Simulation summary

Q: What does BLYP give for Ba$_{3}$P$_{2}$O$_{2}$S$_{6}$ [P-3m1]?
A: The calculated E$_{g}$ is 2.09 eV.

Q: What does GW (G0W0 from r2SCAN) give for Ag$_{2}$TiCl$_{6}$ [R-3]?
A: The calculated E$_{g}$ is 3.06 eV.

Task: estimate the PBEsol+SOC result for LuPt$_{2}$Ge$_{2}$ [I4/mmm].
Answer: calculated E$_{g}$ 0.00 eV

Task: estimate the MS-B86bl result for NbWCoCu [Pmm2] (constrained to the NbWIrCu lattice).
Answer: calculated E$_{g}$ 0.00 eV

Q: What does DFT-PBEsol give for Cr$_{2}$NiAu [P4/mmm] (-1.2% uniaxial strain parallel to [110])?
A: The calculated E$_{g}$ is 0.00 eV.

Q: What does DFT-PBEsol give for Co3PtCu4 [P2/m] (+1.6% biaxial strain in the (001) plane, other dimensions held)?
A: The calculated E$_{g}$ is 0.00 eV.

Q: What does HSE12 give for SrPb$_{5}$Se$_{6}$ [C2/m] (constrained to the SrCa$_{5}$Se$_{6}$ lattice)?
A: The calculated E$_{g}$ is 1.31 eV.

Q: What does HSEsol give for Rb$_{2}$Ag$_{2}$ZrSe$_{4}$ [C222] (at 4 gigapascals)?
A: The calculated E$_{g}$ is 2.44 eV.

Q: What does HSE06+D3 give for TiZr$_{3}$SSe$_{7}$ [P3m1] (biaxially strained by +3.6% in the (0001) plane)?
A: The calculated E$_{g}$ is 0.90 eV.

Task: estimate the optB88-vdW result for Ba$_{2}$SrCu$_{3}$As$_{3}$ [R32] (+1% uniaxial strain parallel to [11-20]).
Answer: calculated E$_{g}$ 0.00 eV

Q: What does hybrid DFT (HSE06) give for TiNi4Zn2Ge [P4/mmm]?
A: The calculated E$_{g}$ is 0.00 eV.

Q: What does r2SCANh give for Ga$_{4}$PAsSb$_{2}$ [I-42m]?
A: The calculated E$_{g}$ is 1.07 eV.

Task: estimate the hybrid DFT (HSE06) result for Pd2Ge [P4/nmm].
Answer: calculated E$_{g}$ 0.00 eV

Q: What does DFT-PBEsol give for TiSi$_{2}$O$_{6}$ [C2]?
A: The calculated E$_{g}$ is 4.34 eV.

Q: What does DFT (LDA) give for C$_{6}$H$_{16}$O$_{14}$ [P-1]?
A: The calculated E$_{g}$ is 5.81 eV.

Q: What does GW (G0W0 from r2SCAN) give for Ge$_{2}$Sn$_{3}$ZnO$_{6}$ [P4mm] (at 1 gigapascals)?
A: The calculated E$_{g}$ is 1.20 eV.

Task: estimate the MN12-L result for rhombohedral AgBiSe2 [R-3m] (at 1.5 GPa).
Answer: calculated E$_{g}$ 0.51 eV
Experiment gives AgBiSe2 (P-3m1) at ambient pressure a band gap of 0.6 eV (at an unstated temperature).

Task: estimate the DFT (LDA) result for BaSrCuP$_{2}$ [Cmc2$_{1}$] (remark: doubtful: it relaxed to a cell whose proportions differ from the given one's by over 8%).
Answer: calculated E$_{g}$ 0.00 eV

Q: What does HISS give for Zr$_{3}$Pd$_{4}$In$_{2}$ [P-3m1] (at 6 gigapascals)?
A: The calculated E$_{g}$ is 0.00 eV.

Task: estimate the hybrid DFT (HSE06) result for Pd6PbSb [P4/mmm].
Answer: calculated E$_{g}$ 0.00 eV

Task: estimate the DFT-PBEsol result for MnCo$_{7}$ [I4/mmm].
Answer: calculated E$_{g}$ 0.00 eV

Q: What does DFT-PBEsol give for NiAgSn2 [P21/m] (-1.5% uniaxial strain along [010])?
A: The calculated E$_{g}$ is 0.00 eV.

Task: estimate the WC result for CoNi$_{2}$Al$_{3}$ [P4/mmm].
Answer: calculated E$_{g}$ 0.00 eV

Task: estimate the B1WC result for CaInAsS [R3m].
Answer: calculated E$_{g}$ 1.35 eV

Q: What does DFT-PBEsol give for TiMnIrRu [P4/nmm]?
A: The calculated E$_{g}$ is 0.00 eV.

Q: What does hybrid DFT (HSE06) give for W2O3I2Br2 [P1]?
A: The calculated E$_{g}$ is 0.00 eV.

Q: What does HSE06+D3 give for C$_{7}$H$_{6}$FN$_{3}$O$_{4}$S$_{2}$ [P1]?
A: The calculated E$_{g}$ is 4.64 eV.

Q: What does hybrid DFT (HSE06) give for HfTiZr$_{2}$O$_{2}$ [P1]?
A: The calculated E$_{g}$ is 0.00 eV.

Task: estimate the DFT-PBEsol result for Pb$_{4}$Hf$_{3}$O$_{10}$ [I4/mmm].
Answer: calculated E$_{g}$ 2.11 eV

Q: What does PBEsol0 give for beta-InSe [P6$_{3}$/mmc] (+2% biaxial strain in (0001), no Poisson relaxation)?
A: The calculated E$_{g}$ is 1.32 eV.
As measured, unstrained InSe (P63/mmc) has a band gap of 1.34 eV (12 K, photoluminescence).

Q: What does hybrid DFT (HSE06) give for CdGePAs [I2$_{1}$2$_{1}$2$_{1}$]?
A: The calculated E$_{g}$ is 1.07 eV.

Q: What does HISS give for V$_{2}$CO [P6$_{3}$/mmc] (sheared by +1.2% between the [0001] and [1-100] axes)?
A: The calculated E$_{g}$ is 0.00 eV.